Simulation summary

We ran PBE+D3(BJ) on Al4SSe3 [No. 156] (uniaxial strain ∥ [11-20]: -0.5%) (remark: without LO-TO splitting) and found that its highest phonon wavenumber at q = 0 (without LO–TO splitting) is 472 cm⁻¹.
We ran r²SCAN on Mg2SSe [P4/mmm] (-0.75% uniaxial strain along [110]) (remark: without LO-TO splitting) and found that its highest phonon wavenumber at q = 0 (without LO–TO splitting) is 258 cm⁻¹.
We ran PBEsol on C3Si [No. 156] (remark: without LO-TO splitting) and found that its highest phonon wavenumber at q = 0 (without LO–TO splitting) is 1104 cm⁻¹.
When 4H-SZn [No. 186] (initial structure: P63mc) is calculated with r²SCAN (remark: without LO-TO splitting), the highest phonon wavenumber at q = 0 (without LO–TO splitting) is 340 cm⁻¹. When SZn (F-43m) is measured, the highest zone-centre phonon is 276.9 cm⁻¹ (inelastic neutron scattering at room temperature).
When AlGaIn4N6 [No. 156] is calculated with PET-MAD-S 1.6 (machine-learned potential) (remark: without LO-TO splitting), the highest phonon wavenumber at q = 0 (without LO–TO splitting) is 775 cm⁻¹.
When HfTi3Nb2N6 [P3m1] is calculated with MACE-MPA-0 (machine-learned potential) (remark: without LO-TO splitting), the highest phonon wavenumber at q = 0 (without LO–TO splitting) is 554 cm⁻¹.
We ran PET-MAD-S 1.6 (machine-learned potential) on AuCu3Sn4 [Pmma] (remark: without LO-TO splitting) and found that its highest phonon wavenumber at q = 0 (without LO–TO splitting) is 235 cm⁻¹.
When MoNbS4 [No. 187] (+3% biaxial (0001) strain at constant perpendicular cell length) is calculated with GFN1-xTB (tight binding) (remark: without LO-TO splitting), the highest phonon wavenumber at q = 0 (without LO–TO splitting) is 382 cm⁻¹.
We ran PET-OMat-S+D3(BJ) (machine-learned potential) on S2W [No. 194] ((0001) biaxial strain, ε = -2%) (remark: without LO-TO splitting) and found that its highest phonon wavenumber at q = 0 (without LO–TO splitting) is 446 cm⁻¹. In experiments on S2W (P63/mmc), the highest zone-centre phonon is 438 cm⁻¹ (at 300 K, by infrared reflectance, on a pressed pellet).
We ran PET-OMat-S (machine-learned potential) on F3La [No. 62] ([100] axis strained by +1%, remaining dimensions unchanged) (remark: without LO-TO splitting) and found that its highest phonon wavenumber at q = 0 (without LO–TO splitting) is 428 cm⁻¹.
We ran PET-OMat-S (machine-learned potential) on ErNbO4 [No. 119] (remark: without LO-TO splitting) and found that its highest phonon wavenumber at q = 0 (without LO–TO splitting) is 662 cm⁻¹.
We ran PBE+D3(BJ) on NiBr2 [R-3m] (+1.6% biaxial strain in the (0001) plane) (remark: without LO-TO splitting) and found that its highest phonon wavenumber at q = 0 (without LO–TO splitting) is 199 cm⁻¹.